{"compound": "TaMoSe3Te", "space_group": "P3m1", "method": "PBE+D3(BJ)", "density [g/cm³]": 8.246, "mean distance to the nearest neighbour [Å]": 2.595, "lattice constant a [Å]": 3.397, "lattice constant c [Å]": 12.92, "mean distance from the Ta site to its 6 nearest neighbours [Å]": 2.672}
{"compound": "SbGa2N2As", "space_group": "I-4m2", "method": "PBE", "density [g/cm³]": 5.660, "mean distance to the nearest neighbour [Å]": 2.217, "lattice constant a [Å]": 3.811, "lattice constant c [Å]": 14.71, "mean distance from the Sb site to its 4 nearest neighbours [Å]": 2.225}
{"compound": "ordered Zn0.25Hg0.75Te", "space_group": "Cm, No. 8", "method": "PBEsol", "density [g/cm³]": 7.416, "mean distance to the nearest neighbour [Å]": 2.732, "lattice constant a [Å]": 16.80, "lattice constant b [Å]": 4.521, "lattice constant c [Å]": 7.834, "β of the conventional cell [°]": 117.6}
{"compound": "HfSnSiGeO8", "space_group": "I-4m2, No. 119", "method": "LDA", "density [g/cm³]": 6.697, "mean distance to the nearest neighbour [Å]": 1.751, "lattice constant a [Å]": 6.514, "lattice constant c [Å]": 6.146, "mean distance from the Sn site to its 8 nearest neighbours [Å]": 2.187}
{"compound": "TiMoN2", "space_group": "P3m1, No. 156", "method": "PBE", "density [g/cm³]": 7.172, "mean distance to the nearest neighbour [Å]": 2.152, "lattice constant a [Å]": 2.889, "lattice constant c [Å]": 22.02}
{"compound": "ordered In0.25Al0.75P0.5As0.5", "space_group": "P3m1, No. 156", "method": "PBEsol", "density [g/cm³]": 3.704, "mean distance to the nearest neighbour [Å]": 2.437, "lattice constant a [Å]": 3.999, "lattice constant c [Å]": 13.19, "mean distance from the In site to its 4 nearest neighbours [Å]": 2.547}
{"compound": "La7Rh3", "space_group": "P63mc, No. 186", "measured": "a = 10.203, c = 6.505 Å (polycrystal, 295 K, powder X-ray diffraction)", "method": "PBE", "density [g/cm³]": 7.180, "mean distance to the nearest neighbour [Å]": 2.909, "lattice constant a [Å]": 10.18, "lattice constant c [Å]": 6.603, "mean distance from the Rh site to its 6 nearest neighbours [Å]": 2.976}
{"compound": "Gd2Ru3Fe3Si4", "space_group": "P2/m, No. 10", "method": "PBEsol", "remark": "doubtful", "density [g/cm³]": 8.414, "mean distance to the nearest neighbour [Å]": 2.459, "lattice constant a [Å]": 5.163, "lattice constant b [Å]": 7.261, "lattice constant c [Å]": 5.318, "β of the conventional cell [°]": 117.3}
{"compound": "rock salt MgTe", "measured": "MgTe (wurtzite, P63mc): density 3.85 g/cm³", "method": "PBE", "density [g/cm³]": 4.730, "mean distance to the nearest neighbour [Å]": 2.987, "lattice constant a [Å]": 5.975, "mean distance from the Te site to its 6 nearest neighbours [Å]": 2.987}
{"compound": "Pb2Mo3C3Sn2", "space_group": "P3m1, No. 156", "method": "rev-vdW-DF2", "density [g/cm³]": 8.386, "mean distance to the nearest neighbour [Å]": 2.328, "lattice constant a [Å]": 3.396, "lattice constant c [Å]": 19.34, "mean distance from the Pb site to its first shell of neighbours [Å]": 3.007}
{"compound": "tetragonal SrSnO3", "measured": "SrSnO3 (orthorhombic, Pnma): density 6.56 g/cm³ (powder, X-ray density)", "method": "PBE", "density [g/cm³]": 6.136, "mean distance to the nearest neighbour [Å]": 2.189, "lattice constant a [Å]": 5.742, "lattice constant c [Å]": 8.348, "mean distance from the Sn site to its 6 nearest neighbours [Å]": 2.083}
{"compound": "CuSnO3", "space_group": "R32, No. 155", "method": "PBEsol", "density [g/cm³]": 6.781, "mean distance to the nearest neighbour [Å]": 2.032, "lattice constant a [Å]": 5.231, "lattice constant c [Å]": 14.28, "mean distance from the Cu site to its 6 nearest neighbours [Å]": 2.114}
{"compound": "MoSn3S7Te", "space_group": "R3m, No. 160", "method": "PBE", "density [g/cm³]": 4.412, "mean distance to the nearest neighbour [Å]": 2.539, "lattice constant a [Å]": 7.697, "lattice constant c [Å]": 17.70, "mean distance from the Mo site to its 6 nearest neighbours [Å]": 2.425}
{"compound": "AlFe3O6", "space_group": "R3, No. 146", "method": "PBEsol", "density [g/cm³]": 5.132, "mean distance to the nearest neighbour [Å]": 1.890, "lattice constant a [Å]": 4.905, "lattice constant c [Å]": 13.54, "mean distance from the Al site to its 6 nearest neighbours [Å]": 1.915}
{"compound": "ordered Ta0.6Nb0.4C", "space_group": "Cm, No. 8", "method": "PBEsol", "density [g/cm³]": 11.57, "mean distance to the nearest neighbour [Å]": 2.250, "lattice constant a [Å]": 12.58, "lattice constant b [Å]": 3.024, "lattice constant c [Å]": 5.961, "β of the conventional cell [°]": 94.03}
{"compound": "TlScTi2S6", "space_group": "Pmm2, No. 25", "method": "PBEsol", "density [g/cm³]": 4.225, "mean distance to the nearest neighbour [Å]": 2.402, "lattice constant a [Å]": 3.814, "lattice constant b [Å]": 9.191, "lattice constant c [Å]": 6.026, "mean distance from the Sc site to its 4 nearest neighbours [Å]": 2.680}